crystal	space group	theory	remark	result	observed
antiperovskite Mn3SnN	Pm-3m	r2SCAN	the magnetic order is undecided	maximum on-site magnetic moment 3.31 μB; volume magnetization μ_0M 0.61 T; magnitude of the spin polarization at the Fermi level 19 %; magnetic energy difference ΔE = E_other − E_FM (lowest-energy other order) -194 meV per magnetic atom	ordered moment = 2.5 μB (powder, for Mn, 250 K, neutron diffraction), saturation moment per atom = 0.396 μB (perovskite, ferromagnetic, per Mn atom)
GdCuGa2	Cmcm	r2SCAN	-	maximum on-site magnetic moment 7.13 μB; volume magnetization μ_0M 1.19 T; magnitude of the spin polarization at the Fermi level 25 %; magnetic energy difference ΔE = E_other − E_FM (lowest-energy other order) 11 meV per magnetic atom	-
Ba3La8SbF32	#1	PBE0	the magnetic order is undecided	maximum on-site magnetic moment 0.15 μB; volume magnetization μ_0M 0.02 T	-
Y2Ge (yttrium germanide)	#62	r2SCAN	-	maximum on-site magnetic moment 0.41 μB; volume magnetization μ_0M 0.28 T; magnitude of the spin polarization at the Fermi level 8 %; magnetic energy difference ΔE = E_other − E_FM (lowest-energy other order) 20 meV per magnetic atom	-
cubic perovskite SrCoO3	Pm-3m	r2SCAN	-	maximum on-site magnetic moment 2.28 μB; volume magnetization μ_0M 0.64 T; magnitude of the spin polarization at the Fermi level 62 %; magnetic energy difference ΔE = E_other − E_FM (lowest-energy other order) 35 meV per magnetic atom	ordered moment = 2.5 μB (cubic perovskite, single crystal, for Co, high-pressure synthesis), net moment = 0.5 μB/atom (on a bulk sample)
FeCo4Al	P4/nmm	r2SCAN	-	maximum on-site magnetic moment 3.02 μB; volume magnetization μ_0M 1.65 T; magnitude of the spin polarization at the Fermi level 51 %; magnetic energy difference ΔE = E_other − E_FM (lowest-energy other order) 104 meV per magnetic atom	-
Co8SbO4(PO4)3F4	#1	r²SCAN+U	the magnetic order is undecided	maximum on-site magnetic moment 2.65 μB; volume magnetization μ_0M 0.00 T; magnetic energy difference ΔE = E_other − E_FM (lowest-energy other order) -7 meV per magnetic atom	-
ordered Fe3Sn0.5Si0.5	#123	r2SCAN	-	maximum on-site magnetic moment 2.77 μB; volume magnetization μ_0M 1.74 T; magnitude of the spin polarization at the Fermi level 44 %; magnetic energy difference ΔE = E_other − E_FM (lowest-energy other order) 43 meV per magnetic atom	-
BaCaBi intermetallic	#139	r²SCAN+rVV10	-	maximum on-site magnetic moment 0.05 μB; volume magnetization μ_0M 0.02 T; magnitude of the spin polarization at the Fermi level 9 %	-
VS3	P21/m	r²SCAN+rVV10	-	maximum on-site magnetic moment 1.07 μB; volume magnetization μ_0M 0.00 T; magnetic energy difference ΔE = E_other − E_FM (lowest-energy other order) -36 meV per magnetic atom	-
Ni5Si	Cmmm	r2SCAN	-	maximum on-site magnetic moment 0.46 μB; volume magnetization μ_0M 0.35 T; magnitude of the spin polarization at the Fermi level 53 %; magnetic energy difference ΔE = E_other − E_FM (lowest-energy other order) 15 meV per magnetic atom	-
ZnNi9O10 (zinc nickel oxide)	#2	r²SCAN+U+rVV10	-	maximum on-site magnetic moment 1.67 μB; volume magnetization μ_0M 0.13 T; magnetic energy difference ΔE = E_other − E_FM (lowest-energy other order) -99 meV per magnetic atom	-
BaNi2(AsO4)2	R-3	r²SCAN+U+rVV10	-	maximum on-site magnetic moment 1.71 μB; volume magnetization μ_0M 0.00 T; magnetic energy difference ΔE = E_other − E_FM (lowest-energy other order) -4 meV per magnetic atom	ordered moment = 2 μB (for Ni, 4.2 K, neutron diffraction)
Sn7W8TcO32 (tin tungsten technetium oxide)	#5	r2SCAN	-	maximum on-site magnetic moment 3.19 μB; volume magnetization μ_0M 0.00 T; magnetic energy difference ΔE = E_other − E_FM (lowest-energy other order) -1 meV per magnetic atom	-
Cd11Zn4IrTe16 (cadmium zinc iridium telluride)	#121	r²SCAN+rVV10	-	maximum on-site magnetic moment 1.33 μB; volume magnetization μ_0M 0.00 T; magnetic energy difference ΔE = E_other − E_FM (lowest-energy other order) -16 meV per magnetic atom	-
IrTe7Se32	#1	r²SCAN+rVV10	the magnetic order is undecided	maximum on-site magnetic moment 0.19 μB; volume magnetization μ_0M 0.01 T; magnetic energy difference ΔE = E_other − E_FM (lowest-energy other order) -2 meV per magnetic atom	-
ferrous oxide (FeO)	#119	r²SCAN+U	-	maximum on-site magnetic moment 3.30 μB; volume magnetization μ_0M 0.00 T; magnetic energy difference ΔE = E_other − E_FM (lowest-energy other order) -127 meV per magnetic atom	FeO (Fm-3m): ordered moment = 4.03 μB (for Fe, for the composition Fe₀.₉₉O, at 8 K, by neutron diffraction, on a powder)
GdB2O4F	P21/c	r2SCAN	-	maximum on-site magnetic moment 6.84 μB; volume magnetization μ_0M 0.00 T; magnetic energy difference ΔE = E_other − E_FM (lowest-energy other order) -1 meV per magnetic atom	-
FeRu	Pm-3m	r2SCAN	-	maximum on-site magnetic moment 3.18 μB; volume magnetization μ_0M 0.00 T; magnitude of the spin polarization at the Fermi level 0.00 %; magnetic energy difference ΔE = E_other − E_FM (lowest-energy other order) -59 meV per magnetic atom	-
Dy2CoSi2 (dysprosium cobalt silicide)	#12	r2SCAN	4f moments left out; the magnetic order is undecided	maximum on-site magnetic moment 1.09 μB; volume magnetization μ_0M 0.03 T; magnitude of the spin polarization at the Fermi level 19 %; magnetic energy difference ΔE = E_other − E_FM (lowest-energy other order) -1 meV per magnetic atom	-
AgSc7B24O48	#5	PBE0	the magnetic order is undecided	maximum on-site magnetic moment 0.81 μB; volume magnetization μ_0M 0.03 T	-
Ca8N (calcium nitride)	#225	r2SCAN	-	maximum on-site magnetic moment 0.05 μB; volume magnetization μ_0M 0.03 T; magnitude of the spin polarization at the Fermi level 2 %	-
MnCo5Al4 intermetallic	#123	r2SCAN	the magnetic order is undecided	maximum on-site magnetic moment 3.17 μB; volume magnetization μ_0M 0.49 T; magnitude of the spin polarization at the Fermi level 40 %; magnetic energy difference ΔE = E_other − E_FM (lowest-energy other order) 0.0 meV per magnetic atom	-
2H-barium cobaltite	#194	r2SCAN	the magnetic order is undecided	maximum on-site magnetic moment 0.77 μB; volume magnetization μ_0M 0.18 T; magnitude of the spin polarization at the Fermi level 100 %; magnetic energy difference ΔE = E_other − E_FM (lowest-energy other order) 2 meV per magnetic atom	ordered moment = 0.53 μB (hexagonal, chains of face-sharing CoO6 octahedra, for Co, neutron powder diffraction)
SrMn2F6 (strontium manganese fluoride)	#162	r²SCAN+U	the magnetic order is undecided	maximum on-site magnetic moment 4.27 μB; volume magnetization μ_0M 0.85 T; magnetic energy difference ΔE = E_other − E_FM (lowest-energy other order) 0.0 meV per magnetic atom	-
AgAl16Ti7O40 (silver aluminum titanium oxide)	#42	r2SCAN	-	maximum on-site magnetic moment 0.28 μB; volume magnetization μ_0M 0.00 T; magnetic energy difference ΔE = E_other − E_FM (lowest-energy other order) -2 meV per magnetic atom	-
V4Ru5Zn intermetallic	#123	r2SCAN	the magnetic order is undecided	maximum on-site magnetic moment 0.58 μB; volume magnetization μ_0M 0.13 T; magnitude of the spin polarization at the Fermi level 58 %; magnetic energy difference ΔE = E_other − E_FM (lowest-energy other order) 0.0 meV per magnetic atom	-
Ca15Cu16ZnO32 (calcium copper zinc oxide)	#12	r²SCAN+U	-	maximum on-site magnetic moment 0.55 μB; volume magnetization μ_0M 0.00 T	-
ScFePd6 intermetallic	#123	r2SCAN	-	maximum on-site magnetic moment 3.59 μB; volume magnetization μ_0M 0.43 T; magnitude of the spin polarization at the Fermi level 17 %; magnetic energy difference ΔE = E_other − E_FM (lowest-energy other order) 43 meV per magnetic atom	-
UCl4F	#87	r²SCAN+rVV10	-	maximum on-site magnetic moment 1.00 μB; volume magnetization μ_0M 0.00 T; magnetic energy difference ΔE = E_other − E_FM (lowest-energy other order) -1 meV per magnetic atom	-
SrV4O10	P-1	HSE06	the magnetic order is undecided	maximum on-site magnetic moment 0.69 μB; volume magnetization μ_0M 0.12 T; magnetic energy difference ΔE = E_other − E_FM (lowest-energy other order) 0.0 meV per magnetic atom	-
Mg26NiSe27 (magnesium nickel selenide)	#225	B3LYP	the magnetic order is undecided	maximum on-site magnetic moment 1.52 μB; volume magnetization μ_0M 0.02 T	-